Computed values

Task: estimate the r2SCAN result for tetragonal Cu₂NiCo (P4/mmm).
Answer: volume per atom 11 Å³/atom

Q: What does PBEsol give for cubic CaIn₂O₄ (calcium indate) (Fd-3m) (-1.2% equibiaxial strain in (001)) (remark: without LO-TO splitting)?
A: The highest phonon wavenumber at q = 0 (without LO–TO splitting) is 585 1/cm.

Task: estimate the PBEsol result for trigonal ScInW₂O₈ (P-3m1) (remark: without LO-TO splitting).
Answer: highest phonon wavenumber at q = 0 (without LO–TO splitting) 995 1/cm

Q: What does r2SCAN give for cubic TiNi₂ (Fd-3m) ([001] axis strained uniaxially by +1.6%) (remark: without LO-TO splitting)?
A: The highest phonon wavenumber at q = 0 (without LO–TO splitting) is 408 1/cm.

In the lab, unstrained Al2Se3 (α, monoclinic, Cc) shows a band gap of 3.1 eV.
Task: estimate the r2SCAN result for monoclinic Al₂Se₃ (aluminum selenide) (Cc) (under biaxial strain of +2% in the (001) plane, other dimensions fixed).
Answer: calculated direct gap Eg,dir 2.480 eV

Q: What does WC give for orthorhombic Ca₂CuO₃ (dicalcium cuprate) (Immm) (+2% equibiaxial strain in (100))?
A: The density of states within about 0.2 eV of the Fermi energy is 0.123 states/eV per atom.

Q: What does PBEsol+DMFT give for Co3Al2Ge (Cmmm)?
A: The maximum PM-phase persistent d-shell moment is 0.300 μB, the largest instantaneous d-shell magnetic moment is 1.348 μB and the mass enhancement factor is 1.601.

Task: estimate the PBEsol result for tetragonal Pd₃Au (I4/mmm) (-0.75% equibiaxial strain in (100)).
Answer: lowest q = 0 optical phonon frequency ν_opt (minus sign if imaginary) 130.8 1/cm

Q: What does LDA give for IrRh3 (P4/mmm)?
A: The density of states within about 0.2 eV of the Fermi energy is 1.181 states/eV per atom and the average vF is 4.928 10⁵ m/s.

Experimentally, unstrained CaWO4 (scheelite, I41/a) has a highest zone-centre phonon of 912 cm⁻¹ (single crystal, Raman, Ag mode).
Task: estimate the PBEsol result for tetragonal CaWO₄ (calcium tungstate) (I4₁/a) (-0.75% equibiaxial strain in (001)) (remark: without LO-TO splitting).
Answer: highest phonon wavenumber at q = 0 (without LO–TO splitting) 909 1/cm

Task: estimate the HSE06 result for rhombohedral AgGeP (R3m) (using the AgSiP cell parameters).
Answer: lowest q = 0 optical phonon frequency ν_opt (minus sign if imaginary) 58.62 1/cm

As measured, Mn0.5Cd0.5S (alloy) has an optical gap of 2.24 eV (powder, direct-gap plot, (αhν)^2, diffuse reflectance Tauc plot).
Q: What does HSE06 give for orthorhombic CdMnS₂ (Pmm2) (remark: not the ground state)?
A: The calculated Eg is 1.9 eV.

Q: What does HSE06 give for tetragonal Ca₃SnS₄ (P4/mmm) (under 6 GPa)?
A: The volume per atom is 22 Å³/atom.

Task: estimate the TPSS result for rhombohedral LaBiFeAlO₆ (R3) (remark: not the ground state).
Answer: maximum spin magnetic moment on a single atom 0.877 μB

Q: What does HSE06 give for tetragonal Ga₄NSbPAs (I-4)?
A: The ΔEf is -0.3 eV/atom.

Task: estimate the LDA result for tetragonal Y₄Ir₃Pd (P4/mmm).
Answer: density of states within about 0.2 eV of the Fermi energy 0.498 states/eV per atom

Task: estimate the AM05 result for tetragonal CuAl (P4₂/mmc) (remark: doubtful).
Answer: density of states within about 0.2 eV of the Fermi energy 0.254 states/eV per atom

Task: estimate the PET-MAD-S 1.6 (machine-learned potential) result for rhombohedral Ga₅N₂Sb₃ (R3m).
Answer: lowest q = 0 optical phonon frequency ν_opt (minus sign if imaginary) 31.80 1/cm

Q: What does SevenNet-0 (machine-learned potential) give for monoclinic BaSr₅SSe₃Te₂ (Cm) ([100] axis strained uniaxially by -1.6%)?
A: The volume per atom is 34 Å³/atom.

Q: What does PET-MAD-S 1.6 (machine-learned potential) give for Li2InAlSeS3 (P1) (+0.8% biaxial strain in the (001) plane)?
A: The lowest q = 0 optical phonon frequency ν_opt (minus sign if imaginary) is 92.56 1/cm.

Q: What does r2SCAN give for hexagonal PtAuAg₂ (P-6m2)?
A: The lattice constant a is 2.846 Å, the lattice constant c is 9.502 Å, the mass per unit volume is 15.15 g/cm^3 and the mean nearest-neighbour distance is 2.846 Å.

Task: estimate the MACE-MPA-0 (machine-learned potential) result for rhombohedral V₄Mo₃ (R-3m) (remark: without LO-TO splitting).
Answer: highest phonon wavenumber at q = 0 (without LO–TO splitting) 267 1/cm

Q: What does r2SCAN give for trigonal LaScNi₂Sn₂ (P-3m1)?
A: The ΔEf is -0.7 eV/atom.

Task: estimate the r2SCAN result for orthorhombic CaYGaSi (Amm2).
Answer: ρ(300 K) 69 micro-ohm cm

Task: estimate the PBEsol result for orthorhombic Al₅N₄P (Imm2).
Answer: density of states within about 0.2 eV of the Fermi energy 0.092 states/eV per atom, G_Hill 84.44 GPa, Hill-averaged Young's modulus 215.8 GPa, VRH Poisson's ratio 0.278, empirical-model Hv 12.75 GPa and longitudinal wave velocity of the polycrystalline aggregate 9.430 km/s

Q: What does PET-MAD-S 1.6 (machine-learned potential) give for orthorhombic In₃GaP₂As₂ (Amm2) (sheared by +3.38% between the [100] and [010] axes)?
A: The lowest q = 0 optical phonon frequency ν_opt (minus sign if imaginary) is 47.39 1/cm.

Task: estimate the r2SCAN result for monoclinic Pd₂Te₂IBr₃ (Pm) (remark: doubtful: it includes the strain energy of another functional's geometry).
Answer: ΔEf -0.5 eV/atom

Task: estimate the PET-MAD-S 1.6 (machine-learned potential) result for trigonal NaInZrF₆ (P312).
Answer: ΔEf -3.3 eV/atom

Task: estimate the r²SCAN+rVV10 result for GaPbS (R-3m).
Answer: volume per atom 25 Å³/atom

Task: estimate the SevenNet-0 (machine-learned potential) result for orthorhombic CsMgAgTe₂ (Cmme) (remark: without LO-TO splitting).
Answer: highest phonon wavenumber at q = 0 (without LO–TO splitting) 255 1/cm

Task: estimate the PET-OMAD-S+D3(BJ) (machine-learned potential) result for monoclinic CaGa₂S₂Te₂ (C2).
Answer: ΔEf -0.9 eV/atom

In the lab, unstrained CaTe (Fm-3m) shows an optical gap of 4.1 eV.
Q: What does GW (G0W0 from PBE) give for rock-salt CaTe (Fm-3m) (-3.6% biaxial strain in the (001) plane)?
A: The calculated Eg is 2.5 eV.